Computed values

When WAl4 (Cm) is calculated with PBE, the volume is 16.2 Å³/atom.
When xenotime yttrium orthophosphate (I41/amd) (under +2.25% shear between [100] and [001]) is calculated with PBEsol (remark: without LO-TO splitting), the highest zone-center phonon frequency is 1037 cm-1. In experiments on unstrained YPO4 (I41/amd), the highest zone-centre phonon is 1058 cm⁻¹ (Raman).